Simulation summary

[PBE+U] Ba₂CrAlO₅ in Imma: volume = 14 Å³/atom
[PBE+D3(BJ)] ReSSe in P3m1: volume = 18 Å³/atom
[LDA] Sn₄C₃Ge in P4̄3m: volume = 18 Å³/atom
[GGA-PBEsol] Ni₂AlO₄ in Fd3̄m: volume = 9 Å³/atom
[GGA-PBE] nickel orthosilicate spinel, FM spin arrangement: volume = 10 Å³/atom; vs measured: Ni2SiO4 (Fd-3m): volume 9.30 Å³/atom (293 K, diffraction)
[PBE+U] PbCoBO4 in Pnma: volume = 12 Å³/atom
[PBE+D4] 4H-silicon carbide, P = 3 GPa: volume = 10 Å³/atom; vs measured: SiC (R3m) at ambient pressure: volume 10.34 Å³/atom (diffraction)
[GGA-PBEsol] BaCuF₄ in Cmc2₁, -2% axial strain in the [100] direction: volume = 14 Å³/atom; vs measured: unstrained BaCuF4 (Cmc21): volume 14.46 Å³/atom (diffraction)
[GGA-PBE] NbSiC₂ in P6₃mc: volume = 12 Å³/atom
[r²SCAN] rutile cobalt(II) fluoride, under biaxial strain of -2.4% in the (001) plane: volume = 11 Å³/atom; vs measured: unstrained CoF2 (P42/mnm): volume 11.69 Å³/atom (diffraction)
[GGA-PBEsol] Fe2PtPdNi4 in Amm2, -1% uniaxial strain along [001]: volume = 12 Å³/atom
[LDA] calcite-type gallium borate: volume = 8 Å³/atom; vs measured: volume 8.53 Å³/atom (100 K, diffraction)
[PET-OMAD-S (machine-learned potential)] Sn2Si3Ge5 in Imm2: volume = 24 Å³/atom
[MACE-MPA-0 (machine-learned potential)] VSbO₂Se₂ in Cmmm: volume = 18 Å³/atom
[MACE-MPA-0 (machine-learned potential)] ordered SrZr₀.₅Ti₀.₅O₃ in Fm3̄m, -1% axial strain in the [001] direction: volume = 13 Å³/atom
[GGA-PBEsol] trinickel tetrasulfide in Fd3̄m: volume = 14 Å³/atom; vs measured: volume 15.10 Å³/atom (diffraction)
[PET-MAD-S 1.6 (machine-learned potential)] Ag3Cu3Sn2 in Pmm2, +0.75% biaxial strain in the (100) plane: volume = 17 Å³/atom
[MACE-MPA-0 (machine-learned potential)] Sr₂NbPbO₆ in P4/mmm: volume = 15 Å³/atom
[PET-MAD-S 1.6+D3(BJ) (machine-learned potential)] Si2CGe in I-42d, +2% biaxial strain in the (001) plane: volume = 15 Å³/atom
[rev-vdW-DF2] WMo3Te8 in Imm2, -0.75% uniaxial strain along [100]: volume = 25 Å³/atom
[GGA-PBE] Li₂MnNbO₄ in Imma: volume = 10 Å³/atom
[GGA-PBEsol] Hf₃Al₃C₅ in P6₃/mmc, under biaxial strain of +1% in the (0001) plane: volume = 12 Å³/atom
[PET-OMat-S (machine-learned potential)] LiTiV2O6 in Cm: volume = 11 Å³/atom
[r²SCAN] ZnN4H8Br2 in C2/m, -1% biaxial strain in the (001) plane: volume = 10 Å³/atom